{"compound": "K3GdI6", "space_group": "P21/c", "method": "r2SCAN+rVV10", "computed band gap [eV]": 2.69}
{"compound": "rock-salt BaO", "system": "metal: Al", "method": "DFT-r2SCAN", "reduction potential vs. Al [V]": 0.36, "specific capacity for the first step of reduction by aluminum [mAh/g]": 105}
{"compound": "La2(SeO3)3", "space_group": "Pnma", "observed": "volume 15.13 Å³/atom (300 K, diffraction)", "method": "DFT-r2SCAN", "V/N [A^3/atom]": 15.4}
{"compound": "Zr4O", "space_group": "R-3", "method": "DFT-r2SCAN", "elongation of the equilibrium crystal habit": 1.03, "degree of flatness of the equilibrium particle shape": 1, "area fraction of the dominant facet family in the Wulff shape [%]": 32, "average surface energy of the equilibrium crystal shape [J/m²]": 1.851, "formation energy of a 5 nm nanoparticle [eV atom⁻¹]": -0.941, "Wulff shape sphericity Ψ": 0.95}
{"compound": "Na2SrO2", "space_group": "P-3m1", "method": "r2SCAN+rVV10", "heat of formation [eV atom⁻¹]": -2.03}
{"compound": "Bi17Sc6SbO36", "space_group": "P1", "method": "HSEsol", "V/N [A^3/atom]": 15.7}
{"compound": "Ca7BeTi8Te8O48", "space_group": "P312", "method": "HSEsol", "computed energy gap including spin-orbit interaction [eV]": 4.32, "calculated density [g/cm^3]": 4.67}
{"compound": "Zn3Al2Te6", "space_group": "C2", "method": "DFT-HSE06", "computed band gap [eV]": 2.29}
{"compound": "RhGa15Ge4Sb8Te4(20-1)", "space_group": "Cm", "method": "r2SCAN+rVV10", "surface energy σ [J/m²]": 0.72}
{"compound": "Ti3Se4(21-30)", "space_group": "P63/m", "method": "DFT-r2SCAN", "surface energy σ [J/m²]": 0.65}
{"compound": "ordered Cs1.5K3.5Au", "space_group": "Cmmm", "method": "DFT-r2SCAN", "magnetization M [μB per atom]": 0.00}
{"compound": "delafossite CuFeO2", "system": "neutral O vacancy, O-rich", "method": "r2SCAN+U", "defect formation energy [eV]": 4.54}
{"compound": "NbV2", "space_group": "Fd-3m", "method": "DFT-r2SCAN", "computed band gap [eV]": 0.00}
{"compound": "ordered InAs0.75P0.25", "space_group": "Pmm2", "system": "In-site Sb", "method": "a hydrogen-like model (on r2SCAN+rVV10's band mass)", "remark": "a hydrogen-like estimate", "depth of the defect donor level below the conduction band edge (DD-RSH-CAM functional) [eV]": 0.00, "deepest defect level from the nearest band edge (DD-RSH-CAM) [eV]": 0.02}
{"compound": "LiCd2InS4", "space_group": "I-42m", "system": "neutral S vacancy", "method": "DFT-HSE06", "vacancy-induced change in total magnetic moment [μ_B]": 0.00}
{"compound": "MgGeAs2", "space_group": "I-42d", "method": "optB86b-vdW", "magnetization M [μB per atom]": 0.00}
{"compound": "RuNbO4(112)", "space_group": "I41md", "method": "r2SCAN+rVV10", "surface energy σ [J/m²]": 1.74}
{"compound": "L21 Ni2ZrSn", "method": "DFT-r2SCAN", "heat of formation [eV atom⁻¹]": -0.49}
{"compound": "Sc4SeS4", "space_group": "C2/m", "method": "DFT-r2SCAN", "elongation of the equilibrium crystal habit": 1.03, "degree of flatness of the equilibrium particle shape": 1.07, "area fraction of the dominant facet family in the Wulff shape [%]": 63, "average surface energy of the equilibrium crystal shape [J/m²]": 0.549, "formation energy of a 5 nm nanoparticle [eV atom⁻¹]": -2.024, "Wulff shape sphericity Ψ": 0.83}
{"compound": "Sr2Si3", "space_group": "P21/m", "method": "DFT-r2SCAN", "G [GPa]": 35, "E-modulus [GPa]": 85}
{"compound": "NaYSn2O6", "space_group": "P21/c", "system": "no spin", "method": "r2SCAN+U", "V/N [A^3/atom]": 15.5}
{"compound": "Hf(CN2)2", "space_group": "Pbcn", "system": "Hf-site Al", "method": "r2SCAN, against HSE06's band edges", "acceptor transition level relative to the valence band maximum [eV]": 0.94, "ionization energy of the deepest defect level, measured from the nearer band edge [eV]": 0.94, "defect PL peak position [eV]": 2.11, "classical barrier for nonradiative carrier capture [eV]": 1.37}
{"compound": "Co8PdGe8Te7", "space_group": "P1", "method": "DFT-r2SCAN", "G [GPa]": 70, "E-modulus [GPa]": 173}
{"compound": "ilmenite NiTiO3", "space_group": "R-3", "method": "DFT-r2SCAN", "G [GPa]": 92, "E-modulus [GPa]": 239}
{"compound": "zinc-blende Ge0.5Si0.5", "method": "r2SCAN+rVV10", "heat of formation [eV atom⁻¹]": 0.01}
{"compound": "ZrSiO4", "space_group": "I41/amd", "observed": "band gap 7.1 eV (estimate from synchrotron-excited luminescence spectra)", "method": "DFT-HSE06", "computed band gap [eV]": 6.49}
{"compound": "AgInSeS(110)", "space_group": "I212121", "method": "r2SCAN+rVV10", "surface energy σ [J/m²]": 0.51}
{"compound": "La7YTi8Sb8O48", "space_group": "P312", "method": "r2SCANh", "computed band gap [eV]": 4.43}
{"compound": "Sc3Ni2Si3", "space_group": "Cmcm", "method": "r2SCAN+rVV10", "calculated density [g/cm^3]": 4.51, "decomposition energy (negative if stable) [meV/atom]": -3, "atomization energy per atom [eV atom⁻¹]": 5.52, "density of states at the Fermi energy [per eV per atom]": 0.31}
{"compound": "Hf2O", "space_group": "Pnnm", "system": "(111) surface", "method": "DFT-r2SCAN", "surface energy σ [J/m²]": 1.89}
{"compound": "Ag2InGaTe4", "space_group": "I-4", "system": "neutral Te vacancy, Te-rich", "method": "r2SCAN+rVV10", "defect formation energy [eV]": 2.25}
{"compound": "Ag3Zn", "space_group": "Cmce", "method": "DFT-r2SCAN", "V/N [A^3/atom]": 16.5}